DFT results

HfVSn2S8 (P3m1), spins alternating (0001) planes / rVV10 / total magnetic moment per atom 0.00 μB per atom
Zn₄RhIrSr₂ (Amm2) / vdW-DF-cx / DOS within ~0.2 eV of EF 0.496 states/eV per atom
SiO2 (C2/m) / RPA@r2SCAN / enthalpy of formation -2.89 eV/atom [experiment: SiO2 (P3121): formation enthalpy -910.9 kJ/mol, or -3.147 eV/atom (298 K, Kubaschewski thermochemical tables)]
Bi₂Ni₂Pd₂Zr₃P₂ (Pm) / r2SCAN meta-GGA / enthalpy of formation -0.73 eV/atom
AgAuNiSb (P3m1) / GGA-PBEsol / DOS within ~0.2 eV of EF 0.412 states/eV per atom / average band velocity magnitude at EF 6.534 10⁵ m/s
Ni2Se3 (R-3) / DFT-LDA / DOS within ~0.2 eV of EF 0.601 states/eV per atom
BeCd3Se2Te2 (Pmm2) / rSCAN / harmonic mean of the directional hole effective masses 0.249 m_0 / median energy of optical excitations 5.065 eV
SnZnCa (P6₃/mmc) / HSE06 hybrid DFT / volume 25.4 Å^3/atom [experiment: SnZnCa (P63mc): volume 23.86 Å³/atom (diffraction)]
C₂H₂Cl₄ (P2₁/c), at 1.5 GPa / PBEsol+D3(BJ) / calculated direct gap Eg,dir 5.105 eV
Rb₄Te₃Se (Pm), +3% biaxial strain in the (001) plane, other dimensions held / HSE06 hybrid DFT / mean nearest-neighbour (NN) spacing 3.174 Å / distance from rubidium to the closest atom in its first coordination shell 3.498 Å / longest center-to-vertex distance in the Rb coordination polyhedron 4.521 Å
Pd3Sn (Fm-3m), on the lattice of Cu3Sn / HSEsol / calculated VBM–CBM gap 0.00 eV
Mo2Ag2CuAl3 (P4mm) / PET-OMat-S (machine-learned potential) / C44 52.58 GPa / Voigt-Reuss-Hill Poisson ratio ν_VRH 0.339